Simulation summary

Hf$_{2}$ZrNi$_{2}$Pd$_{2}$As$_{4}$ (#42); r2SCAN meta-GGA; energy of formation -0.77 eV per atom
SrAuP(110) surface (#198), 9.3 Å slab; PBEsol+D3 (remark: doubtful: it includes the strain energy of another functional's geometry); surface energy 1.00 J/m²
RuNi (P3m1), (11-20) surface, 5.3 Å film; PET-OMat-S (machine-learned potential); surface energy 2.59 J/m²
NbW$_{3}$S$_{5}$Te$_{3}$ (#156), substitutional Sb impurity at the Te site (site 1 of 3), 1/12 substitution; r2SCAN+rVV10 (remark: doubtful: the cells may differ in a second way, such as a distortion that only some of them made, so their differences needn't come from the stated change); substitution energy 1.11 eV
Nb2Pd (I4/mcm), (101) surface, 7.9 Å film; r2SCAN meta-GGA; density of states within about 0.2 eV of the Fermi level 1.010 states/eV per atom
Zn2SiO4-V (Imma), Pb substituting for Zn (site 3 of 3), 1 in 8; HSE06 hybrid DFT; calculated widest gap near the Fermi level 3.153 eV; calculated gap between filled and empty levels 3.153 eV [expt.: undoped Zn2SiO4 (willemite, R-3): band gap 5.4 eV]
Hf$_{3}$TiS$_{2}$Se$_{6}$ (#5), atomically thin sheet, 2-layer slab; HSEsol; calculated smallest direct gap 0.843 eV
Rh3CuAl2 (P4/mmm), Ga substituting for Al, 1 in 8; HSE06 hybrid DFT; density of states within about 0.4 eV of the Fermi level 0.334 states/eV per atom
CoAuAgSn$_{2}$ (#156); r2SCAN meta-GGA; lattice constant a 4.357 Å; lattice constant c 5.794 Å; density 10.48 g/cm³; mean distance to the nearest neighbour 2.688 Å; shortest distance between two atoms 2.577 Å
Sr2MgS3 (P-3m1), (10-10) surface, 14.0 Å film; HISS; calculated band gap 2.88 eV
TiPd$_{2}$Zn$_{3}$ (#99); mBEEF; density of states within about 0.4 eV of the Fermi level 0.470 states/eV per atom; spin polarisation near the Fermi level 7.12 %; largest spin moment on one atom 0.495 μB
ScRuNiSi2 (I-4m2), (100) surface, 11.5 Å film; optPBE-vdW; density of states within about 0.2 eV of the Fermi level 0.541 states/eV per atom
Cu$_{2}$ZnAsS$_{4}$ (#121); DFT-LDA; density of states within about 0.4 eV of the Fermi level 0.329 states/eV per atom
ScCuOS (P4/nmm), (100) surface, 10.8 Å film; r2SCAN meta-GGA (remark: doubtful: the cells may differ in a second way, such as a distortion that only some of them made, so their differences needn't come from the stated change); ionization potential 4.24 eV
Ta$_{5}$Tl$_{3}$ (#65); PET-OMat-S (machine-learned potential); bulk modulus 146 GPa
MnFe$_{2}$Co$_{3}$Ni$_{6}$ (#10), neutral Fe on the Co site (next to 2 Co, 2 Fe, 2 Mn and 6 Ni), 24 atoms per supercell, pure elements as reference; HSE06 hybrid DFT (remark: doubtful: it includes the strain energy of another functional's geometry); defect formation energy 0.41 eV
SnSi$_{8}$C (#1), neutral Si vacancy defect (site 7 of 8), 30 atoms per supercell, pure elements as reference; HSE06 hybrid DFT (remark: doubtful: it includes the strain energy of another functional's geometry); defect formation energy 3.73 eV
Ag3NO3Se (R3c), Sb substituting for Se, 1 in 4; r2SCAN meta-GGA; net spin moment of the cell 0.998 μB; largest spin moment on one atom 0.104 μB
wurtzite ZnTe (P63mc); M05; calculated widest gap near the Fermi level 3.198 eV; calculated gap between filled and empty levels 3.198 eV [expt.: ZnTe (P63mc): band gap 2.3 eV (nanostructure, micro-photoluminescence of single nanowires at room temperature)]
pyrite-type PdSe$_{2}$, substitutional C impurity at the Se site, 1/16 substitution; BEEF-vdW; substitution energy 3.35 eV
Hg$_{2}$Zn$_{3}$Se$_{5}$ (#8); PBEsol+D3; calculated widest gap near the Fermi level 0.238 eV; calculated gap between filled and empty levels 0.238 eV
Ca$_{3}$Ag$_{2}$Zn(101) surface (#123), 13.8 Å slab; DFT (PBEsol); surface energy 0.85 J/m²
CaCuBi(110) surface (#216), 7.0 Å slab; HSE06 hybrid DFT; calculated band gap 0.70 eV
Mg2CdZnO4 (Pm), neutral Cd vacancy (site 2 of 2), 32-atom cell, from the pure elements; HSE06 hybrid DFT (remark: doubtful: it includes the strain energy of another functional's geometry); defect formation energy 5.59 eV